Computed values

We ran DFT-PBEsol on double perovskite InNaCs2F6 and found that its frequency of the lowest Γ-point optical mode (negative values denote imaginary frequencies) is 70.86 cm^-1, its directionally averaged lattice thermal conductivity κL at 300 K is 1.074 W/m-K and its κl,avg (300 K, no isotope scattering) is 1.074 W/m-K.

When RhAl3 [Pm-3m] is calculated with DFT (r2SCAN), the DOS within ~0.2 eV of EF is 0.280 states/eV per atom.

When RuCuAl2 intermetallic [P4/mmm] is calculated with DFT (LDA), the E_form is -0.5 eV/atom.

We ran DFT-PBEsol on VTiCN [P3m1] and found that its free-carrier plasma energy in the ab plane is 4.168 eV, its free-carrier plasma energy in the c direction is 2.204 eV, its direction-averaged ρλ is 10.16 10⁻¹⁶ Ω m², its product of resistivity and electron mean free path in the ab plane is 7.756 10⁻¹⁶ Ω m², its out-of-plane (c-axis) ρλ product is 26.80 10⁻¹⁶ Ω m² and its isotropic Poisson ratio (VRH) is 0.274.

We ran DFT (LDA) on Mg2SiGeO6 [R3] (remark: doubtful: it includes the strain energy of another functional's geometry) and found that its energy relative to the composition-weighted average of MgGeO3 and MgSiO3 in their R-3 forms is 5.664 meV/atom.

When CsCl-type CuPd (at a pressure of 20 GPa) is calculated with DFT (r2SCAN), the electron-phonon resistivity at 300 K is 3 μΩ·cm. As measured, CuPd (Pm-3m) at ambient pressure has a resistivity of 5.48 μΩ cm (polycrystal, 295 K, resistometry).

When Pb2ZnTe3 (lead zinc telluride) [P-3m1] is calculated with PET-OMAD-S (machine-learned potential), the frequency of the lowest Γ-point optical mode (negative values denote imaginary frequencies) is 15.89 cm^-1.

When B2 cobalt aluminide is calculated with DFT-PBE, the mean atomic volume is 12 A^3/atom.

When Zn2STe [P3m1] is calculated with PET-OMat-S+D3(BJ) (machine-learned potential), the directionally averaged lattice thermal conductivity κL at 300 K is 7.247 W/m-K, the phonon thermal conductivity perpendicular to the c-axis at 300 K is 7.784 W/m-K, the phonon thermal conductivity along the c-axis at 300 K is 6.173 W/m-K and the κl,avg (300 K, no isotope scattering) is 7.474 W/m-K.

We ran RPBE on fcc aluminum ((110) in-plane biaxial strain of +1%) (remark: doubtful: the k-mesh, or the interpolation on it, may be too coarse) and found that its mean atomic volume is 17 A^3/atom. As measured, unstrained Al (Fm-3m) has a volume of 16.41 Å³/atom (diffraction).

We ran DFT (r2SCAN) on B2 ruthenium aluminide and found that its electron-phonon resistivity at 300 K is 7 μΩ·cm. In the lab, it shows a resistivity of 14.3 μΩ cm (polycrystal, 300 K, van der Pauw).

When AlGa2PSb2 [I-4m2] (in the Ga2AlPAs2 lattice) is calculated with DFT-PBEsol, the calculated Eg^dir is 0.299 eV.

We ran DFT (r2SCAN) on Al2InPAs2 [I-4m2] ((001) in-plane biaxial strain of +0.75%) and found that its hole effective mass (harmonic mean over directions) is 0.249 m_0.

When palladium ditelluride (PdTe2) [P-3m1] (at a pressure of 1 GPa) is calculated with DFT-PBEsol, the a is 4.026 Å, the c is 5.035 Å, the theoretical density is 8.497 g/cm³, the average distance from each atom to its closest neighbor is 2.691 Å, the shortest Pd–neighbor distance in the first coordination shell is 2.691 Å and the longest Pd–X distance (X = first-shell neighbor) is 2.691 Å. Measurements on PdTe2 (CdI2 type (C6), P-3m1) at ambient pressure find a = 4.03, c = 5.12 Å. Measurements on PdTe2 (CdI2 type, P-3m1) at ambient pressure find a density of 8.29 g/cm³ (polycrystal).

We ran hybrid DFT (HSE06) on CsSn intermetallic [Cmcm] and found that its calculated band-gap energy is 0.0 eV.

We ran PET-OMAD-S (machine-learned potential) on AlBAs2 [R3m] (-2.25% biaxial strain in the (0001) plane) and found that its mean atomic volume is 18 A^3/atom.